Simulation summary

TaWC2 (space group P4/mmm, no. 123), (001) biaxial strain, ε_∥ = +1.5%, ε_⊥ = 0 / RPBE / density of states within about 0.2 eV of the Fermi level: 0.410 states/eV per atom / mean Fermi velocity: 8.234 10⁵ m/s
AgBiO3 (space group R-3, no. 148), -2.4% isotropic strain within the (0001) plane / PET-OMAD-S (machine-learned potential) / volume: 14.3 Å³/atom [observed: unstrained AgBiO3 (R-3): volume = 14.81 Å³/atom (diffraction)]
Li2SnWO6 (space group R3) / PET-OMat-S+D3(BJ) (machine-learned potential) / bulk modulus: 135 GPa
TaNbCo6Al4 (space group Pmm2, no. 25) / PET-OMat-S (machine-learned potential) / bulk modulus: 166 GPa
Zr2C (space group R-3m, no. 166) / DFT (PBEsol) (remark: without LO-TO splitting) / highest zone-center phonon: 575 cm-1
CaMgAsI (space group Pmm2, no. 25), +1% isotropic strain within the (001) plane / PET-OMat-S+D3(BJ) (machine-learned potential) / volume: 35.7 Å³/atom
BaCaTi2O6 (space group Fm-3m), +3% biaxial strain in the (110) plane, other dimensions held / DFT (PBEsol) / energy relative to the unstrained cell: 27.55 meV/atom / mean in-plane stress, positive in tension: 11.47 GPa
CoRhS2Br2, sheet, on the lattice of CoCrS2Br2 / DFT (PBE) (remark: doubtful) / work function: 5.70 eV